DFT results

DD-r²SCANH with spin-orbit coupling predicts that rhombohedral ordered Ba$_{0.5}$Sr$_{0.5}$CO$_3$ in #167 has a theoretical VBM–CBM gap of 8.59 eV.

r²SCAN predicts that tetragonal TlAgF$_6$ in #84 has a theoretical VBM–CBM gap of 1.93 eV.

HSEsol gives KZnAs in P-6m2 a theoretical VBM–CBM gap of 1.03 eV.

vdW-DF3-opt2 gives Sr3CdCl8 in R-3m a theoretical VBM–CBM gap of 2.88 eV.

HSEsol predicts that orthorhombic Cs$_2$AgIBr$_2$ in #62 has a theoretical VBM–CBM gap of 3.65 eV. When Cs2AgIBr2 (Pnma) is measured, the optical gap is 3.53 eV (powder, UV-vis spectrum).

PBE predicts that orthorhombic Rb$_2$Mn$_3$S$_4$ in #21 has a theoretical VBM–CBM gap of 1.00 eV.

HSE06 predicts that monoclinic Ti$_5$Sn$_2$S$_{12}$ in #12 has a theoretical VBM–CBM gap of 0.73 eV.

r²SCAN+rVV10 predicts that Pt3Si2S6 in R-3m has a theoretical VBM–CBM gap of 1.84 eV.

HSE06 gives trigonal BaSn$_2$As$_2$ in #164 a theoretical VBM–CBM gap of 0.19 eV.

HSE06 predicts that orthorhombic NiSiS in #29 has a theoretical VBM–CBM gap of 0.82 eV.

HSE06 gives tetragonal Na$_2$BeSnS$_4$ in #82 a theoretical VBM–CBM gap of 3.45 eV.

r²SCAN+rVV10 gives SrSn3Te4 in P4/mmm a theoretical VBM–CBM gap of 0.37 eV.

r²SCAN+U predicts that rhombohedral Sr$_3$Ni$_2$O$_6$ in #167 has a theoretical VBM–CBM gap of 1.79 eV.

r²SCAN+rVV10 predicts that rhombohedral CsSiI$_3$ in #160 has a theoretical VBM–CBM gap of 0.39 eV.

HSE06 gives tetragonal ordered Cs$_{0.6}$Na$_{0.4}$Cl in #123 a theoretical VBM–CBM gap of 5.84 eV.

rev-vdW-DF2 predicts that hexagonal Cs$_2$Se in #194 has a theoretical VBM–CBM gap of 1.95 eV.

HSE06 predicts that trigonal HfMoO$_4$(TeO$_3$) in #147 has a theoretical VBM–CBM gap of 5.12 eV.

HSE06 predicts that orthorhombic Ac$_2$SnO$_2$S$_3$ in #62 has a theoretical VBM–CBM gap of 2.96 eV.

HSE06 predicts that Na2Li6PtO6 in R-3 has a theoretical VBM–CBM gap of 3.80 eV.

r²SCAN predicts that Rb2Hg(SeO3)2 in R-3m has a theoretical VBM–CBM gap of 2.60 eV.

HSE06 predicts that orthorhombic TiIF$_3$ in #63 has a theoretical VBM–CBM gap of 0.90 eV.

r²SCAN gives Co2As in P4/nmm a theoretical VBM–CBM gap of 0.00 eV.

r²SCAN gives triclinic ordered Ga$_{0.5}$Al$_{1.5}$Te$_3$ in #1 a theoretical VBM–CBM gap of 1.31 eV.

HSE06 gives NaMo3Se3 in P63/m a theoretical VBM–CBM gap of 0.00 eV.

r²SCAN+rVV10 gives monoclinic Cs$_2$Hg$_3$I$_8$·H$_2$O in #8 a theoretical VBM–CBM gap of 1.99 eV.

r²SCAN+U gives tetragonal Cs$_2$VF$_7$ in #129 a theoretical VBM–CBM gap of 1.37 eV.

r²SCAN+rVV10 gives tetragonal Mn$_2$SbF in #123 a theoretical VBM–CBM gap of 0.00 eV.

HSE06 gives K2NaN in Fm-3m a theoretical VBM–CBM gap of 0.14 eV.

r²SCAN0 gives F$_6$InSc in #148 a theoretical VBM–CBM gap of 9.81 eV.

PBE+U gives ZnCo4O5 in I-4 a theoretical VBM–CBM gap of 1.11 eV.

optB86b-vdW predicts that monoclinic PdCl$_2$ in #15 has a theoretical VBM–CBM gap of 0.73 eV.

r²SCAN predicts that tetragonal YCd$_2$ in #139 has a theoretical VBM–CBM gap of 0.00 eV.